Simulation summary

[MGGAC] CoAl₄ (I4/mmm), neutral C at an interstitial site, 25-atom supercell: near-Fermi-level density of states (DOS, window half-width ≈ 0.4 eV) = 0.343 states/eV per atom
[PBEsol] CaYPd₆ (P4/mmm), Sr substitutional on Ca, 1 in every 4 substituted: near-Fermi-level density of states (DOS, window half-width ≈ 0.4 eV) = 0.763 states/eV per atom
[GFN1-xTB (tight binding)] Nb₃S₄ (P6₃/m), Ti substitutional on Nb, 1 in every 12 substituted: near-Fermi-level density of states (DOS, window half-width ≈ 0.4 eV) = 0.954 states/eV per atom
[HSE06] TiNb₂Sn (P4₂/mmc), Zr substitutional on Nb, 1 in every 16 substituted: near-Fermi-level density of states (DOS, window half-width ≈ 0.4 eV) = 0.877 states/eV per atom
[HSE06] L12 Pt3Sn (Pm-3m), Co substituting for Pt, 1 in 24: near-Fermi-level density of states (DOS, window half-width ≈ 0.4 eV) = 0.215 states/eV per atom, spin polarization ratio near the Fermi energy = -17.09 %, maximum site-projected spin moment = 2.430 μB
[r²SCAN] NbMnAu₂ (P4/mmm): near-Fermi-level density of states (DOS, window half-width ≈ 0.4 eV) = 0.575 states/eV per atom, maximum site-projected spin moment = 4.059 μB
[r²SCAN+SOC] Ir₄Rh₄Zn₄AlIn₃ (P4̄3m) (remark: doubtful): near-Fermi-level density of states (DOS, window half-width ≈ 0.4 eV) = 0.319 states/eV per atom
[r²SCAN] Ba₄ZnIn₂ (I4/mmm), Ga substitutional on In, 1 in every 8 substituted: near-Fermi-level density of states (DOS, window half-width ≈ 0.4 eV) = 0.882 states/eV per atom
[BLYP] Sr2IrPt3Ga4 (P-4m2), neutral Ga-on-Pt antisite (4-fold site), 30-atom cell: near-Fermi-level density of states (DOS, window half-width ≈ 0.4 eV) = 0.472 states/eV per atom
[PBEsol] Pt2PdSi4 (R-3m), Ir substituting for Pt, 1 in 8: near-Fermi-level density of states (DOS, window half-width ≈ 0.4 eV) = 0.329 states/eV per atom
[HSE06] MnCoGe (Pnma): near-Fermi-level density of states (DOS, window half-width ≈ 0.4 eV) = 0.305 states/eV per atom, spin polarization ratio near the Fermi energy = 2.49 %, maximum site-projected spin moment = 3.861 μB; vs expt.: ordered moment = 3.54 μB (for Mn, 1.2 K, neutron powder diffraction)
[HSE03] Fe3Si (Fm-3m), Ir substituting for Fe (next to 8 Fe), 1 in 24: near-Fermi-level density of states (DOS, window half-width ≈ 0.4 eV) = 0.430 states/eV per atom, spin polarization ratio near the Fermi energy = -52.20 %, net spin magnetic moment per cell = 61.54 μB, maximum site-projected spin moment = 3.072 μB
[r²SCAN] Sc₄Pt₂Zn (R3̄m), Zr substitutional on Sc (11-fold site), 1 in every 16 substituted: near-Fermi-level density of states (DOS, window half-width ≈ 0.4 eV) = 0.642 states/eV per atom
[optB86b-vdW] Nb₂FeB₂ (P4/mbm): near-Fermi-level density of states (DOS, window half-width ≈ 0.4 eV) = 0.519 states/eV per atom, spin polarization ratio near the Fermi energy = 33.53 %, maximum site-projected spin moment = 1.724 μB
[vdW-DF] W₂Mo₅ (I4/mmm): near-Fermi-level density of states (DOS, window half-width ≈ 0.4 eV) = 0.613 states/eV per atom
[MS-PBEl] UPS (P4/nmm), Sb substitutional on S, 25% Sb doping: near-Fermi-level density of states (DOS, window half-width ≈ 0.4 eV) = 1.670 states/eV per atom, spin polarization ratio near the Fermi energy = 79.34 %, net spin magnetic moment per cell = 8.209 μB, maximum site-projected spin moment = 2.201 μB
[r²SCAN-L] Co₄Pd₂Ni (R3m): near-Fermi-level density of states (DOS, window half-width ≈ 0.4 eV) = 1.095 states/eV per atom, spin polarization ratio near the Fermi energy = -68.20 %, maximum site-projected spin moment = 1.873 μB
[rMS-RPBEl] YPd₂Al (P6₃/mmc), neutral Y-on-Pd antisite defect, 32-atom supercell: near-Fermi-level density of states (DOS, window half-width ≈ 0.4 eV) = 0.546 states/eV per atom
[r²SCAN] LaSc₃Zn₄ (P4/mmm): near-Fermi-level density of states (DOS, window half-width ≈ 0.4 eV) = 0.833 states/eV per atom
[HSE06] La₅In₃O (Fmmm), Zn substitutional on In (9-fold site), 1 in every 12 substituted (remark: doubtful: the average over energy may be far from the value at the Fermi level itself, and can even change the other way): near-Fermi-level density of states (DOS, window half-width ≈ 0.4 eV) = 0.654 states/eV per atom
[r²SCAN] Ba₂ZrRuO₆ (Fm3̄m), neutral vacant O site, 30-atom supercell: near-Fermi-level density of states (DOS, window half-width ≈ 0.4 eV) = 0.210 states/eV per atom, spin polarization ratio near the Fermi energy = -96.72 %, net spin magnetic moment per cell = 6 μB, maximum site-projected spin moment = 1.538 μB
[rMS-RPBEl] HfZrPd₄In₂ (P6̄m2): near-Fermi-level density of states (DOS, window half-width ≈ 0.4 eV) = 0.562 states/eV per atom
[r²SCAN+SOC] Ca₆RhPt (P3̄1c), neutral vacant Pt site, 32-atom supercell: near-Fermi-level density of states (DOS, window half-width ≈ 0.4 eV) = 0.582 states/eV per atom
[HSE06] SrLaGa₂ (P1̄), neutral Ga-on-La antisite defect, 32-atom supercell: near-Fermi-level density of states (DOS, window half-width ≈ 0.4 eV) = 0.498 states/eV per atom
[r²SCAN] La6AuGa (C2/m), Zn substituting for Ga, 1 in 4 (remark: doubtful: the cells may differ in a second way, such as a distortion that only some of them made, so their differences needn't come from the stated change): near-Fermi-level density of states (DOS, window half-width ≈ 0.4 eV) = 1.143 states/eV per atom
[HSE06] SrZn₂In (R3m), neutral B at an interstitial site, 32-atom supercell: near-Fermi-level density of states (DOS, window half-width ≈ 0.4 eV) = 0.395 states/eV per atom
[PBEsol] Ti₂Ir₂SiGe (Pmn2₁): near-Fermi-level density of states (DOS, window half-width ≈ 0.4 eV) = 0.659 states/eV per atom, enthalpy of mixing ΔH_mix from the Pnma end members TiIrSi and TiIrGe = 2.476 meV/atom
[BEEF-vdW] ScPd₄CuGa₂ (P4/mmm), neutral Pd-on-Sc antisite defect, 32-atom supercell: near-Fermi-level density of states (DOS, window half-width ≈ 0.4 eV) = 0.468 states/eV per atom
[PBEsol] Yb₃Pd₄ (R3̄): near-Fermi-level density of states (DOS, window half-width ≈ 0.4 eV) = 6.854 states/eV per atom
[v2-sregTM] La₄PoTe₃ (Pm3̄m), neutral vacant Po site, 32-atom supercell: near-Fermi-level density of states (DOS, window half-width ≈ 0.4 eV) = 0.745 states/eV per atom
[HSE06] CsCl-type ScPd, neutral vacant Pd site, 32-atom supercell: near-Fermi-level density of states (DOS, window half-width ≈ 0.4 eV) = 0.518 states/eV per atom
[PBEsol] Y₂ScGa₉ (P4/mmm), neutral Y interstitial, 24-atom supercell: near-Fermi-level density of states (DOS, window half-width ≈ 0.4 eV) = 0.409 states/eV per atom